According to DFT-r2SCAN, B1 scandium monosulphide (+1% biaxial strain in the (111) plane) has a lowest zone-centre optic mode frequency (negative when imaginary) of 308.8 cm⁻¹, an ab-plane electron-phonon resistivity at 300 K of 38.31 uOhm cm, an e-ph resistivity at 300 K (I ∥ c) of 38.27 uOhm cm, an electron-phonon coupling strength λ of 0.986 and a mean free path le of conduction electrons at 300 K of 2.390 nm. In experiments on unstrained ScS (Fm-3m), the resistivity is 20 μΩ cm (300 K). In experiments on unstrained ScS (rocksalt, Fm-3m), the electron–phonon coupling constant is 0.61 (ceramic, by McMillan's formula, specific heat with McMillan formula).
At the DFT-PBEsol level, MgCdHgS3 (P3m1, No. 156) shows a lowest zone-centre optic mode frequency (negative when imaginary) of 29.10 cm⁻¹.